DFT results

PBEsol predicts that monoclinic Sn3SiSe8 [C2/m] has a calculated bandgap of 0.00 eV.

GW (G0W0@PBE) gives trigonal Sr2CaO3 [P-3m1] a calculated smallest valence-to-conduction band gap at the same k-point of 5.447 eV.

PBEsol gives La2FeAlO6 [Fm-3m] (at 5 GPa) a magnetic moment of 0.10 μB/atom.

r2SCAN predicts that a 2D sheet of HfSeTe has an electron affinity of 4.69 eV.

HSE06@PBE predicts that monoclinic Sn2GeSi7 [Cm] (under biaxial strain of +2% in the (010) plane) has a calculated smallest valence-to-conduction band gap at the same k-point of 1.005 eV.

PBEsol gives orthorhombic CsNaCl2 [Cmcm] (remark: without LO-TO splitting) a maximum zone-center phonon frequency (no LO-TO splitting) of 211 1/cm.

GW (G0W0@LDA) gives LiCdF3 [Pm-3m] a calculated bandgap of 3.95 eV.

PBEsol predicts that Sr2CuWO6 [Fm-3m] has a mean atomic volume of 12.3 Å3/atom. Measurements on Sr2CuWO6 (I4/m) find a volume of 12.40 Å³/atom (diffraction).